First-principles data

With HSE06@PBE, we obtain for Li₂AgAlN₂ (100) [Pmn2₁] (4.8 Å thick layer) (remark: doubtful: the cells may differ in a second way, such as a distortion that only some of them made, so their differences needn't come from the stated change) a conduction band minimum below the vacuum level of 2.71 eV.

With r2SCAN, we obtain for the neutral Si vacancy in Si₂N₂O [Cmc2₁] (supercell size: 30 atoms) a total magnetization of the cell of 4 μ_B and a largest single-site spin moment (m_max) of 0.642 μ_B.

With LDA, we obtain for rock-salt GeTe an a of 5.845 Å and a density ρ of 6.660 g/cc. Measurements on it find a = 6.01 Å (rocksalt) and a density of 6.19 g/cm³ (β, cubic).

Calculations on a neutral F interstitial defect in ordered GaSe₀.₅S₀.₅ [P-6m2] (supercell size: 32 atoms) with PBE+D3(BJ) (remark: doubtful) yield a total magnetization of the cell of 0.401 μ_B and a largest single-site spin moment (m_max) of 0.011 μ_B.

With HSEsol, we obtain for SnGeSb₂Te₅ (010) [Cm] (6.2 Å thick layer) a calculated minimum direct band gap of 0.949 eV.

Calculations on WRuO₄ (100) [Cmmm] (3.4 Å thick layer) with PBE yield an electronic density of states near the Fermi level (within about 0.2 eV) of 1.070 states/eV per atom.

With PBEsol, we obtain for CoRu [P4/mmm] an electronic density of states near the Fermi level (within about 0.4 eV) of 1.438 states/eV per atom and a spin polarization ratio near the Fermi energy of 3.68 %.

Calculations on a (010) film of PtNiSi2 (about 11 Å thick (on the ordered crystal's own axes), with Ge for the outermost Si) with vdW-DF-cx yield an electronic density of states near the Fermi level (within about 0.2 eV) of 0.393 states/eV per atom.

With RPBE, we obtain for a slab model of the (10-10) surface of Fe₂Ni (roughly 10 Å in thickness, a {211} face of the cubic parent, outermost iron substituted with ruthenium) a calculated band gap of 0.00 eV.

With PBE, we obtain for a nanosheet of SnPtSe₄ [P2/c] (2L) a conduction band minimum below the vacuum level of 4.80 eV.

Calculations on a neutral C interstitial in Al7Mo [Pm-3] (32-atom cell) with PBE yield an electronic density of states near the Fermi level (within about 0.4 eV) of 0.256 states/eV per atom.

With PBEsol, we obtain for Na₂Ba₆BiSbO₁₂ [R-3] an electron effective mass m* of 0.69 mₑ.

With PBE, we obtain for Sb-site Te (site 5 of 5) in Ga₄Al₄As₃Sb₅ [P1] (substitution level 1/10) (remark: doubtful) a substitutional energy of 0.00 eV.

Calculations on the (100) surface of HfO2 [P42/nmc] (10.7 Å film) with rSCAN yield a calculated band gap of 4.28 eV. In experiments on bulk HfO2 (monoclinic, P21/c), the band gap is 6.0 eV (approximate).

With optB86b-vdW, we obtain for the (11-20) surface of K2Sn2CTe [P3m1] (5.7 Å film) an electronic density of states near the Fermi level (within about 0.2 eV) of 0.256 states/eV per atom.

Calculations on Ga₅PAs₂Sb₂ [Imm2] with PBE yield a bulk modulus of 55 GPa.

Calculations on a nanosheet of BiSbTe₃ [R3m] (2L) with HSE06@PBE (remark: doubtful) yield an ionization potential (IP) of 4.92 eV.

With PBE, we obtain for AlTaO4 [I41md] a cell volume per atom of 10.6 Å³/atom. In experiments on AlTaO4 (C2/m), the volume is 11.73 Å³/atom (diffraction).

Calculations on a slab model of the (100) surface of CsCNS (about 8 Å thick, with tellurium in place of the outermost sulfur) with SCAN yield a conduction band minimum below the vacuum level of 1.27 eV.

With PBEsol, we obtain for the neutral Ge vacancy (site 1 of 3) in ordered Ge₁.₅Si₁.₅N₄ [Pm] (28-atom supercell, referenced to the pure elements) a formation energy E_f of 9.24 eV.

With PBE, we obtain for Cd-site Ga in spinel CdAl₂O₄ (substitution level 1/8) an a of 8.457 Å, an average bond length at the dopant site (4 nearest neighbors) of 1.919 Å and a volumetric strain based on volume per atom of -0.618 %.

Calculations on a neutral native Ca interstitial in CaBe₂Ge₂ [P4/nmm] (supercell size: 30 atoms) with LDA yield an electronic density of states near the Fermi level (within about 0.4 eV) of 0.158 states/eV per atom.

With PBEsol, we obtain for LiB₂C₄ [Amm2] an a of 3.610 Å, a b of 7.894 Å and a c of 4.521 Å.

With revPBE, we obtain for Sn-site Sb in a sheet of ZrSn₂S₆ (substitution level 1/6) (remark: doubtful) a total magnetization of the cell of 0.490 μ_B and a largest single-site spin moment (m_max) of 0.040 μ_B.